Simulation summary

At the DFT (PBE) level, Ba2YTaO6 (Fm-3m) shows a lattice parameter a of 8.511 Å, a crystallographic density Dx of 6.900 g cm⁻³, an average nearest-neighbor distance ⟨dNN⟩ of 2.234 Å, a minimum first-shell distance around O of 2.010 Å and a longest center-to-vertex distance in the O coordination polyhedron of 2.245 Å. When it is measured, a = 8.435 Å (diffraction).
According to DFT (PBEsol), TaSrP2Cl (Ima2) has a lattice parameter a of 9.753 Å, a lattice parameter b of 6.940 Å, a c of 6.724 Å, a crystallographic density Dx of 5.341 g cm⁻³ and an average nearest-neighbor distance ⟨dNN⟩ of 2.500 Å.
According to DFT (r2SCAN), cesium lithium indium chloride (Cs2LiInCl6) (R-3m) (+0.8% biaxial strain in the (0001) plane) has a lattice parameter a of 7.395 Å, a c of 36.13 Å, a crystallographic density Dx of 3.495 g cm⁻³, an average nearest-neighbor distance ⟨dNN⟩ of 2.770 Å, a minimum first-shell distance around In of 2.526 Å and a longest center-to-vertex distance in the In coordination polyhedron of 2.536 Å. Experimentally, unstrained Cs2LiInCl6 (R-3m) has a = 7.318, c = 36.24 Å (diffraction).
According to PBE+U, strontium lanthanum nickel oxide (Sr2LaNi3O7) (Pmm2) has a lattice parameter a of 3.957 Å, a lattice parameter b of 11.54 Å and a c of 3.883 Å.
According to DFT (PBEsol), tungsten rhenium oxide (WRe2O9) (P4/mmm) has a lattice parameter a of 3.780 Å, a c of 11.34 Å, a crystallographic density Dx of 7.175 g cm⁻³ and an average nearest-neighbor distance ⟨dNN⟩ of 1.885 Å.
According to DFT (PBE), the Er-Mn-Sn compound ErMn6Sn6 (P6/mmm) has a lattice parameter a of 5.443 Å and a c of 8.972 Å. Experiment gives it a = 5.52, c = 9.007 Å.
At the DFT (r2SCAN) level, ZrGeSi2O8 (C2/m) (at 8 GPa) shows a lattice parameter a of 8.670 Å, a lattice parameter b of 5.770 Å, a c of 4.381 Å, a crystallographic density Dx of 5.277 g cm⁻³, an average nearest-neighbor distance ⟨dNN⟩ of 1.807 Å and a minimum first-shell distance around O of 1.738 Å.
At the DFT (PBEsol) level, Fe4Co3Ni (Pmm2) (+1% biaxial strain in the (010) plane) shows a lattice parameter a of 2.500 Å, a lattice parameter b of 8.167 Å, a c of 4.292 Å, a crystallographic density Dx of 8.695 g cm⁻³, an average nearest-neighbor distance ⟨dNN⟩ of 2.456 Å and a minimum first-shell distance around Ni of 2.443 Å.
According to DFT (r2SCAN), KLaTiO4 (P4/nmm) has a lattice parameter a of 3.839 Å, a c of 13.49 Å, a crystallographic density Dx of 4.841 g cm⁻³, an average nearest-neighbor distance ⟨dNN⟩ of 2.121 Å, a minimum first-shell distance around La of 2.347 Å and a longest center-to-vertex distance in the La coordination polyhedron of 2.758 Å. Experiment gives KLaTiO4 (P4/nmm) a = 3.842, c = 13.47 Å (298 K, X-ray powder diffraction).
At the DFT (PBE) level, cesium thallium lead fluoride (CsTlPb2F6) (R3) (+0.5% biaxial strain in the (0001) plane) shows a lattice parameter a of 6.932 Å, a c of 16.29 Å, a crystallographic density Dx of 6.360 g cm⁻³, an average nearest-neighbor distance ⟨dNN⟩ of 2.504 Å, a minimum first-shell distance around Cs of 3.057 Å and a longest center-to-vertex distance in the Cs coordination polyhedron of 3.184 Å.
According to DFT (PBE), CoRu3Si4 (Pm) (at 8 GPa) has a lattice parameter a of 5.639 Å, a lattice parameter b of 2.906 Å, a c of 6.230 Å, a crystallographic density Dx of 7.717 g cm⁻³, an average nearest-neighbor distance ⟨dNN⟩ of 2.374 Å and an average distance from the Ru site to its 10 nearest neighbors of 2.606 Å.
At the DFT (PBEsol) level, sodium silver chloride (NaAgCl2) (P-3m1) (-2.25% biaxial strain in the (0001) plane) shows a lattice parameter a of 3.846 Å, a c of 19.36 Å, a crystallographic density Dx of 4.055 g cm⁻³, an average nearest-neighbor distance ⟨dNN⟩ of 2.740 Å, a minimum first-shell distance around Cl of 2.719 Å and a longest center-to-vertex distance in the Cl coordination polyhedron of 2.770 Å.
At the rev-vdW-DF2 level, MoO3-II (-0.5% uniaxial strain along [010]) shows a lattice parameter a of 3.907 Å, a lattice parameter b of 3.684 Å, a c of 7.286 Å, a crystallographic density Dx of 4.684 g cm⁻³, an average nearest-neighbor distance ⟨dNN⟩ of 1.768 Å and a minimum first-shell distance around Mo of 1.684 Å. Experiment gives MoO3 (P21/m) a = 3.954, b = 3.687, c = 7.095 Å (on the paper's own axes). Experiment gives unstrained MoO3 (orthorhombic, Pnma) a density of 4.69 g/cm³.
According to PBE+U, Tb2GdNi9In6 (P-62m) has a lattice parameter a of 9.214 Å and a c of 4.303 Å.
At the DFT (PBE) level, rhombohedral BaTiO3 (R3m) shows a lattice parameter a of 5.748 Å, a c of 7.097 Å, a crystallographic density Dx of 5.720 g cm⁻³, an average nearest-neighbor distance ⟨dNN⟩ of 2.058 Å and a minimum nearest-neighbour distance for Ti of 1.872 Å. When BaTiO3 (R3m) is measured, a = 5.654, c = 6.954 Å (diffraction). When BaTiO3 (phase II) is measured, the density is 6.02 g/cm³ (calculated density, as from X-ray cell).
At the DFT (r2SCAN) level, ordered Ta0.75Nb0.25C (C2/m) (+1.6% uniaxial strain along [010]) shows a lattice parameter a of 10.44 Å, a lattice parameter b of 3.211 Å, a c of 5.462 Å, a crystallographic density Dx of 12.59 g cm⁻³, an average nearest-neighbor distance ⟨dNN⟩ of 2.228 Å and a minimum first-shell distance around Ta of 2.221 Å.
According to rev-vdW-DF2, indium chloride (InCl) (Cmcm) has a lattice parameter a of 4.298 Å, a lattice parameter b of 12.23 Å, a c of 4.490 Å, a crystallographic density Dx of 4.228 g cm⁻³ and an average nearest-neighbor distance ⟨dNN⟩ of 2.877 Å. As measured, InCl (Cmcm) has a density of 4.18 g/cm³ (red form).
At the DFT (PBEsol) level, zirconium platinum nickel germanide (ZrPt2NiGe4) (Pm) (+1% uniaxial strain along [010]) shows a lattice parameter a of 5.764 Å, a lattice parameter b of 3.801 Å, a c of 6.030 Å, a crystallographic density Dx of 10.44 g cm⁻³, an average nearest-neighbor distance ⟨dNN⟩ of 2.478 Å and a minimum first-shell distance around Pt of 2.513 Å.
According to DFT (r2SCAN), Sn4GeSi7 (Cm) has a lattice parameter a of 18.05 Å, a lattice parameter b of 4.108 Å, a c of 8.291 Å, a crystallographic density Dx of 4.139 g cm⁻³, an average nearest-neighbor distance ⟨dNN⟩ of 2.461 Å and an angle β between the conventional lattice vectors a and c of 103.7 deg.
At the DFT (PBEsol) level, Ti2Zr3O10 (R-3m) (at 2 GPa) shows a lattice parameter a of 3.524 Å, a c of 42.20 Å, a crystallographic density Dx of 5.811 g cm⁻³, an average nearest-neighbor distance ⟨dNN⟩ of 2.093 Å and an average distance from the Ti site to its 8 nearest neighbors of 2.096 Å.
At the PBE+D3(BJ) level, BiTe (P-3m1) (+0.8% biaxial strain in the (0001) plane) shows a lattice parameter a of 4.462 Å, a c of 23.59 Å, a crystallographic density Dx of 8.245 g cm⁻³, an average nearest-neighbor distance ⟨dNN⟩ of 3.110 Å, a minimum first-shell distance around Te of 3.083 Å and a longest center-to-vertex distance in the Te coordination polyhedron of 3.257 Å. As measured, unstrained BiTe (P-3m1) has a = 6.47 Å (298 K). As measured, unstrained BiTe (tsumoite, P-3m1) has a density of 8.23 g/cm³ (calculated from X-ray cell).
According to DFT (PBE), cobalt nickel germanide (CoNi2Ge6) (I4/mmm) (-1% biaxial strain in the (001) plane) has a lattice parameter a of 4.009 Å, a c of 17.37 Å, a crystallographic density Dx of 7.282 g cm⁻³, an average nearest-neighbor distance ⟨dNN⟩ of 2.461 Å, a minimum first-shell distance around Ni of 2.472 Å and a longest center-to-vertex distance in the Ni coordination polyhedron of 2.493 Å.
At the DFT (PBE) level, CoNi3Cu8 (Pm-3m) shows a lattice parameter a of 5.504 Å, a crystallographic density Dx of 7.402 g cm⁻³, an average nearest-neighbor distance ⟨dNN⟩ of 2.381 Å, a minimum first-shell distance around Co of 2.392 Å and a longest center-to-vertex distance in the Co coordination polyhedron of 2.392 Å.
According to DFT (PBEsol), SnGeSb2Te5 (P1) has a lattice parameter a of 6.082 Å, a lattice parameter b of 7.395 Å, a c of 7.432 Å, a crystallographic density Dx of 6.399 g cm⁻³ and an average nearest-neighbor distance ⟨dNN⟩ of 2.920 Å. Experimentally, SnGeSb2Te5 (trigonal, P-3m1) has a density of 6.46 g/cm³ (X-ray density).
According to PBE+D3(BJ), WTaSe3Te (P3m1) (-1.6% uniaxial strain along [11-20]) has a lattice parameter a of 3.394 Å, a c of 13.02 Å, a crystallographic density Dx of 9.427 g cm⁻³, an average nearest-neighbor distance ⟨dNN⟩ of 2.591 Å, a minimum first-shell distance around Se of 2.548 Å and a longest center-to-vertex distance in the Se coordination polyhedron of 2.576 Å.
According to PBE+D3(BJ), ordered AlSe0.75S0.25 (P3m1) (-1.5% biaxial strain in the (0001) plane) has a lattice parameter a of 3.629 Å, a c of 16.25 Å, a crystallographic density Dx of 3.378 g cm⁻³, an average nearest-neighbor distance ⟨dNN⟩ of 2.402 Å, a minimum first-shell distance around S of 2.335 Å and a longest center-to-vertex distance in the S coordination polyhedron of 2.335 Å.
At the DFT (PBEsol) level, indium gallium aluminum nitride (InGaAl4N6) (Cm) shows a lattice parameter a of 11.69 Å, a lattice parameter b of 3.186 Å, a c of 7.586 Å, a crystallographic density Dx of 4.581 g cm⁻³, an average nearest-neighbor distance ⟨dNN⟩ of 1.914 Å and an angle β between the conventional lattice vectors a and c of 104.9 deg.
At the DFT (r2SCAN) level, GeSi5 (Imm2) shows a lattice parameter a of 3.872 Å, a lattice parameter b of 11.61 Å, a c of 5.471 Å, a crystallographic density Dx of 2.877 g cm⁻³, an average nearest-neighbor distance ⟨dNN⟩ of 2.360 Å and a minimum first-shell distance around Ge of 2.391 Å.
According to DFT (PBE), ordered BaHf0.5Zr0.5O3 (Fm-3m) has a lattice parameter a of 8.437 Å, a crystallographic density Dx of 7.082 g cm⁻³, an average nearest-neighbor distance ⟨dNN⟩ of 2.278 Å, a minimum first-shell distance around Hf of 2.099 Å and a longest center-to-vertex distance in the Hf coordination polyhedron of 2.099 Å.
According to DFT (PBEsol), gallium selenide (Ga2Se3) (R-3c) (at 2 GPa) has a lattice parameter a of 6.434 Å, a c of 17.35 Å, a crystallographic density Dx of 6.028 g cm⁻³, an average nearest-neighbor distance ⟨dNN⟩ of 2.504 Å, a minimum first-shell distance around Ga of 2.504 Å and a longest center-to-vertex distance in the Ga coordination polyhedron of 2.648 Å.
According to DFT (PBE), barium calcium titanium oxide (Ba2CaTi3O9) (Amm2) (+0.75% biaxial strain in the (001) plane) has a lattice parameter a of 3.968 Å, a lattice parameter b of 5.745 Å, a c of 17.20 Å, a crystallographic density Dx of 5.103 g cm⁻³, an average nearest-neighbor distance ⟨dNN⟩ of 2.042 Å and a minimum first-shell distance around O of 1.833 Å.
According to DFT-LDA, GeSc2TeS3 (Imm2) (+1.2% biaxial strain in the (001) plane) has a lattice parameter a of 5.396 Å, a lattice parameter b of 5.444 Å, a c of 10.31 Å, a crystallographic density Dx of 4.238 g cm⁻³, an average nearest-neighbor distance ⟨dNN⟩ of 2.467 Å and a minimum first-shell distance around Te of 2.742 Å.